Volume: theory against experiment

K2Mo9S11 (R-3c): measured: 20.29 Å³/atom (293 K, diffraction) | calculated: r2SCAN 20.61 Å³/atom
Zn2(TeO3)Cl2 (Pccn): measured: 19.34 Å³/atom (123 K, diffraction) | calculated: r2SCAN+rVV10 18.91 Å³/atom; r2SCAN+D4 19.1 Å³/atom
PrAuIn (P-62m): measured: 23.93 Å³/atom (diffraction) | calculated: r2SCAN 24.74 Å³/atom
CuAlCOCl4 (P-1): measured: 24.41 Å³/atom (298 K, diffraction) | calculated: LDA 21.06 Å³/atom; rVV10 22.91 Å³/atom; r2SCAN+rVV10 22.64 Å³/atom